GaIn₃P₄ [P4̄3m, cubic] / HSE06@PBE / computed band gap E_g: 1.56 eV [expt.: In0.75Ga0.25P (P63mc): band gap 1.6 eV (nanostructure, 10 K, photoluminescence assigned to band-to-band emission)]
Cd2ZnS2Se [Imm2], (010) surface, 18.2 Å film / HSE06@PBE / computed band gap E_g: 2.27 eV
AlTaO₄ (aluminum tantalate) [I4₁md, tetragonal] / r²SCAN / computed band gap E_g: 3.15 eV
Al₂As₃Ga(112̄0) surface [P3m1, trigonal], 6.0 Å thick film / HSE06@PBE / computed band gap E_g: 0.85 eV
chalcopyrite ZnGeP2 [I-42d] / r²SCAN / computed band gap E_g: 1.44 eV [expt.: band gap 2.2 eV (chalcopyrite, 0 K, direct)]
B₂C₂Pb [I4/mcm, tetragonal] / GGA-PBE / computed band gap E_g: 0.00 eV
AuAg [P-6m2], (11-20) surface, 10.2 Å film / GGA-PBEsol / computed band gap E_g: 0.00 eV
rock-salt ScN [Fm-3m], (001) surface, 15.8 Å film / HSE03 / computed band gap E_g: 0.76 eV [expt.: bulk ScN (Fm-3m): band gap 0.9 eV]